Computed values

Li2Au2In (space group P41212) by DFT (r2SCAN) → mean atomic volume 16 Å^3/atom
zinc-blende ZnSe (space group F-43m) by r2SCAN+rVV10 → mean atomic volume 22 Å^3/atom; vs lab value: volume = 22.76 Å³/atom (diffraction)
Mn2CoSn (space group F-43m) by DFT (r2SCAN) → mean atomic volume 15 Å^3/atom
PbMgSc2O5 (space group Cmcm) by DFT (r2SCAN) → mean atomic volume 12 Å^3/atom
Pu2O3 (space group P-3m1) by DFT (r2SCAN) → mean atomic volume 15 Å^3/atom; vs lab value: volume = 15.21 Å³/atom (diffraction)
Cs2TlSbCl6 (space group C2/m) by r2SCAN+rVV10 → mean atomic volume 35 Å^3/atom
AgCuIn2Te4 (space group I-4) by HSEsol → mean atomic volume 31 Å^3/atom
LaGaGe (space group P-6m2), spin polarization neglected by DFT (r2SCAN) → mean atomic volume 23 Å^3/atom